First-principles data

rev-vdW-DF2 on r2SCAN+rVV10 geometries predicts that one H2 molecule in non-crystalline SiO₂ (site of lowest insertion energy in one supercell, nearest atom of the unperturbed glass 3.12 Å from its center, tightest contact H–O 2.80 Å) (remark: not checked against measurements; a learned potential made the glass) has an energy of solution from the gas phase (negative if energetically favourable) of -0.12 eV.

HSE06 at r2SCAN's lattice predicts that Se at a substitutional site adjacent to a F interstitial defect (Se_{Si}–Fᵢ) in Si (defect charge 0, near-Cs geometry, strictly C1) has a defect bond length d_F-Si from a single-k-point calculation in the 64-site supercell of 1.617 Å.

CCSD(T)//ωB97X-D3(BJ) gives the gas-phase dissociative ionization e⁻ + AlMe2(OAc) → AlMe(OAc) + CH3⁺ + 2 e⁻ (remark: not checked against measurements) a thermodynamic threshold energy at 0 K of 13.51 eV.

HSE06 ΔSCF on r2SCAN geometries predicts that substitutional Hf on the In site adjacent to substitutional Mg on the Zn site (Hf_{In}–Mg_{Zn}) in GaInO₄Zn (P2/m) (Ga and Zn ordered in rows, charge +1, on the In site with 6 O at 2.17 to 2.23 Å, atom: Hf with 7 O at 2.07 to 2.33 Å, part of the defect) (remark: such values missed their lab check, which had only other elements; the frozen core may make Hf's shifts 10 to 20% too large) has a Hf 4f core-level binding energy shift relative to substitutional Hf on the Ga site in charge state +1 of 0.36 eV.

r2SCAN gives Cu₂Sb₂Sr (P4/nmm) a length of lattice vector a of 4.562 Å and a lattice parameter c of 10.773 Å. Experiment gives it a = 4.516, c = 10.901 Å (CaBe2Ge2-type tetragonal, 300 K, powder XRD).

transition-state theory on optB88-vdW//r2SCAN+rVV10 gives the reaction [C5H13O2Si]* + Ru(EtCp)2 → EtCp* + [C5H13O2Si]Ru(EtCp)* (Ru(EtCp)2 = bis(ethylcyclopentadienyl)ruthenium) at a full inhibitor layer of trimethoxy(propyl)silane (bound by Si(nPr)(OMe)3 → SiC5H13O2* + CH2O* + ½ H2; 2.0 per nm²) on bare Mo(110) (1.54 nm² cell, gas at 10 Pa) (remark: not checked against measurements; from a constrained structure, not a true saddle; with estimated vibrations) a base-10 logarithm of the unimolecular rate constant from the adsorbed state in s⁻¹ at 250 °C of -25.1.

PBE0-D3(BJ)//ωB97X-D3(BJ) gives gaseous Mo(MeCp)(CO)(NO) (name: carbonyl(methylcyclopentadienyl)(nitrosyl)molybdenum) an electronic energy of the triplet state with respect to the singlet state of 0.22 eV.

ωB97M-V//ωB97X-D3(BJ) predicts that the gas-phase dissociation GaMeBr → GaBr + CH3 (remark: not checked against measurements) has a BDE at 0 K of 0.84 eV.

PBE0-D3(BJ)//ωB97X-D3(BJ) gives the gas-phase reaction e + TiCl₃(NCO) → TiCl₂(NCO) + Cl⁺ + 2e (remark: not checked against measurements) a thermodynamic threshold energy at 0 K of 16.84 eV.

ωB97M-V//r2SCAN+rVV10 predicts that the reaction O-H* + MoO2Cl2 → O-MoO2Cl* + HCl at a full inhibitor layer of ethanol (bound by EtOH + OH* → C2H5O* + H2O; 4.7 per nm²), less one molecule per cell, on amorphous Ta₂O₅ with 4.7 OH/nm² (1.27 nm² surface unit cell) (remark: not checked against measurements; one patch of a glass that a learned potential made; the slab has a lower form) has a reaction energy from the separated reactants to the separated products of 0.02 eV.

HSE06 gives substitutional C on the Si site (C_{Si}) in beta-N₄Si₃ (P6₃/m) (charge +1, spin 1/2, about Cs symmetry, nucleus: N with 3 Si at 1.73 to 1.75 Å, 2.77 Å from the atom with the most spin, mean of 2 alike) an isotropic ¹⁴N hfcc of 6.51 MHz, a nitrogen-14 anisotropic hyperfine parameter (A∥ − a)/2 of 3.91 MHz, an e²Qq/h (¹⁴N) of -1.90 MHz, an EFG asymmetry parameter η of 0.21, an integrated spin magnetization in the atom's Voronoi volume of 0.067 electrons and a local s-channel spin population (PAW-sphere projection) of 0.003 electrons.

HSE06 (relaxed in HSE06) predicts that one H sitting in an O vacancy of amorphous In-Zn oxide having In:Zn = 2:1 (remark: a learned potential made the glass; not checked against measurements; in r2SCAN it would probably ionise first at some sites) has a SD over sites of the lowest one-hop barrier from H on a metal to a hydroxyl, charge state +1 of 0.36 eV and a lowest single-hop barrier, standard deviation over sites (q = +1, H moves among the metals) of 0.43 eV.